C3H14FGe2InN2O7 (P-1): theory against experiment

Volume: experiment: 9.74 Å³/atom (293 K, diffraction) | calculated: r2SCAN+rVV10 9.19 Å³/atom